{"formula": "hexagonal Ru₅Ni", "sg": "P-6m2", "case": "at a pressure of 10 GPa", "xc": "r2SCAN", "a-axis lattice constant [Å]": 2.662, "lattice parameter c [Å]": 12.43, "crystal density [g/cm^3]": 12.28, "average nearest-neighbor distance [Å]": 2.562, "minimum distance from Ni to its nearest neighbors [Å]": 2.527, "d_max from Ni to its first coordination shell [Å]": 2.662}
{"formula": "orthorhombic N", "sg": "Immm", "xc": "r2SCAN+D3(BJ)", "remark": "doubtful: two programs disagree under rev-vdW-DF2", "a-axis lattice constant [Å]": 3.499, "lattice parameter c [Å]": 4.797}
{"formula": "orthorhombic TiGeO₄", "sg": "Cmmm", "case": "at a pressure of 15 GPa", "xc": "r2SCAN", "a-axis lattice constant [Å]": 6.253, "unit-cell parameter b [Å]": 6.288, "lattice parameter c [Å]": 2.868, "crystal density [g/cm^3]": 5.434, "average nearest-neighbor distance [Å]": 1.874, "minimum distance from O to its nearest neighbors [Å]": 1.863}
{"formula": "monoclinic MoAs₂", "sg": "C2/m", "xc": "r2SCAN", "a-axis lattice constant [Å]": 9.073, "unit-cell parameter b [Å]": 3.327, "lattice parameter c [Å]": 7.742, "crystal density [g/cm^3]": 8.013, "average nearest-neighbor distance [Å]": 2.545, "interaxial angle β in the conventional cell [°]": 119.3, "measured": "a = 9.064, c = 7.718 Å (monoclinic, single crystal, X-ray diffraction, on the paper's own axes)"}